Calculated properties

Crystal	Space group	Case	experiment	Theory	Result
Cd2SnGeP4	I-4	-	-	r2SCAN	heat of formation -0.17 eV/atom
FeNiB2	P21/m	(101) surface plane	-	r2SCAN	workfunction 4.66 eV
CrIr2O6	P42/mnm	double counting: following, bands: r2scan, kelvin: 600	-	r2SCAN+DMFT at 600 K, paramagnetic, with an assumed rate for phonons	electrical resistivity ρ of the paramagnetic phase at 600 K from DMFT 260 μΩ·cm; DMFT thermopower in the paramagnetic state at 600 K 4 μV/K
anti-bixbyite zinc nitride	-	-	Zn3N2 (Ia-3): optical gap = 1.25 eV (film, optical transmission)	HSE06	theoretical VBM–CBM gap 0.92 eV